crystal & space group & case & expt. & theory & calculated band gap [eV] \\
\hline
Ba$_2$Cu$_2$Cd$_2$S$_5$ & C2/m & [001] axis strained uniaxially by -1% & unstrained Ba2Cu2Cd2S5 (C2/m): band gap = 2.21 eV (UV-vis diffuse reflectance) & DD-RSH-CAM+SOC & 2.71 \\
WRu2Ni & P4/mmm & -1% uniaxial strain along [001] & - & r2SCAN+rVV10 & 0.00 \\
BaScF$_5$ & P4/mmm & in the unit cell of BaYF$_5$ & - & evGW0@r2SCAN & 9.44 \\
Hf$_4$NbVC$_6$ & C2/m & - & - & r2SCAN+rVV10+SOC & 0.00 \\
BFCl$_2$ & Cmcm & at 3 gigapascals & - & RS-DDH & 8.59 \\
ordered Hf$_{0.5}$Zr$_{2.5}$As$_4$ & I$\bar{4}$ & - & - & PBEsol & 0.00 \\
SiSSe & Ima2 & at 4 GPa & - & evGW@r2SCAN & 3.61 \\
ordered Sn$_{0.25}$Si$_{0.75}$ & P$\bar{3}$m1 & [0001] axis strained uniaxially by +1.5% & - & HSE06 & 0.38 \\
InGaTe & P3m1 & - & - & r2SCAN+SOC & 0.00 \\
Au$_2$SbAsS$_4$ & P1 & biaxial ε$_∥$ = -1%, (010) plane & - & HSEsol & 1.65 \\
SrZnSeO$_5$ & C2/c & in the unit cell of SrZnTeO$_5$ & - & HSE06 & 1.98 \\
HfMo$_5$Ge$_2$ & P$\bar{4}$m2 & - & - & LDA & 0.00 \\
Mo$_4$VRu & P4/mmm & in the unit cell of Nb$_4$VRu & - & HSE06 & 0.00 \\
In4GaP4As & I-4m2 & at 0.5 GPa & - & DSH & 1.36 \\
Y$_2$CN$_2$O$_2$ & P$\bar{3}$m1 & biaxial ε$_∥$ = +3%, (0001) plane & - & HSE06 & 4.91 \\
CsLiCu2Br4 & I222 & +1% uniaxial strain along [100] & - & HSE06 & 3.71 \\
TaZr$_2$Se$_6$ & P$\bar{3}$m1 & - & - & r2SCAN+rVV10 & 0.00 \\
LiAlSn2O6 & R3 & - & - & ωB97X & 9.27 \\
CdScSbTe & R3m & - & - & LDA & 1.31 \\
NaAuBaSe$_2$ & P2/c & - & - & r2SCAN+rVV10 & 2.28 \\
NaLiCuPS$_4$ & I$\bar{4}$ & +1.6% (001) biaxial strain, out-of-plane dimension fixed & - & HISS & 3.71 \\
MnGa$_2$ & P4/mmm & - & - & rSCAN & 0.00 \\
MgAg$_2$SnSe$_4$ & P$\bar{4}$2m & - & - & vdW-DF-cx & 0.00 \\
LuInO$_2$F$_2$ & Pc & - & - & WC & 2.05 \\